Compound & Space group & Functional & Volume per atom [Å3/atom] & experiment \\
\hline
alpha-zinc phosphide & P42/nmc, No. 137 & DFT-r2SCAN & 18.3 & volume = 18.59 Å³/atom (diffraction) \\
Ca2Pb (dicalcium plumbide) & P63/mmc, No. 194 & r2SCAN+rVV10 & 30.4 & - \\
LiBaAlF6 & F-43m, No. 216 & DFT-r2SCAN & 13.2 & LiBaAlF6 (P21/c): volume = 12.84 Å³/atom (296 K, diffraction) \\
URh2Pd & P4/mmm & DFT-r2SCAN & 16.4 & - \\
Tl4BaV2O8 & Cmc21 & r2SCAN+rVV10 & 19.2 & - \\
α-SnS & Pnma & DFT-r2SCAN & 25.5 & volume = 24.19 Å³/atom (diffraction) \\
NaSb3O4I2 & P1, No. 1 & DFT-r2SCAN & 23.1 & - \\
SeI2Br & Imm2, No. 44 & DFT-r2SCAN & 48.0 & - \\
ErPO4 (erbium phosphate) & I41/amd, No. 141 & DFT-r2SCAN & 11.6 & volume = 11.73 Å³/atom (diffraction) \\
Lu2Te4O11 & C2/c, No. 15 & r2SCAN+rVV10 & 13.8 & volume = 13.98 Å³/atom (293 K, diffraction) \\
La2AsO4(N3) & P-1, No. 2 & r2SCAN+rVV10 & 16.9 & - \\
Ac3AlS6 & Cmc21, No. 36 & DFT-r2SCAN & 28.6 & - \\
LiHf2TiN4 & I-4m2, No. 119 & DFT-r2SCAN & 10.5 & - \\
cubic perovskite CsCdBr3 & Pm-3m & DFT-r2SCAN & 34.0 & volume = 30.28 Å³/atom (diffraction) \\
CsAu (cesium auride) & Fm-3m, No. 225 & DFT-HSE06 & 51.8 & CsAu (Pm-3m): volume = 38.71 Å³/atom (diffraction) \\
LaBiO2Te & Cmcm, No. 63 & r2SCAN+rVV10 & 21.0 & - \\
fcc scandium dihydride & - & DFT-r2SCAN & 9.0 & volume = 9.12 Å³/atom (diffraction) \\
TiCrC2 & R-3m, No. 166 & DFT-r2SCAN & 9.4 & - \\
Li2TeI6 & R-3, No. 148 & r2SCAN+rVV10 & 34.8 & - \\
RbAuF2 & R-3m & DFT-r2SCAN & 25.8 & - \\
Ca3Ga2N4 & C2/c, No. 15 & DFT-r2SCAN & 13.6 & - \\
CaZn4Se4S & Imm2, No. 44 & DFT-HSE06 & 23.9 & - \\
SrGa2O4 (strontium gallate) & R-3m, No. 166 & DFT-HSE06 & 13.4 & SrGa2O4 (P21/c): volume = 14.42 Å³/atom (diffraction) \\
Bi(NH2)Se & Immm, No. 71 & optB86b-vdW & 18.1 & - \\
LiAg2Sb & Cmcm, No. 63 & DFT-r2SCAN & 20.8 & - \\
LiBa2TcO6 & Fm-3m, No. 225 & vdW-DF-cx & 13.0 & - \\
WMoTe3Se & Pm, No. 6 & optB86b-vdW & 24.2 & - \\
SbPoI & R3m, No. 160 & HSE06+D3 & 35.0 & - \\
Y2Tl & P63/mmc & r2SCAN+rVV10 & 27.9 & - \\
KLiO & P4/nmm, No. 129 & r2SCAN+U & 17.7 & - \\
Sr2Nb2O7 (strontium pyroniobate) & P21, No. 4 & DFT-r2SCAN & 13.8 & Sr2Nb2O7 (Cmc21): volume = 13.58 Å³/atom (diffraction) \\
Pr3InO & Pm-3m, No. 221 & DFT-r2SCAN & 25.2 & volume = 24.73 Å³/atom (120 K, diffraction) \\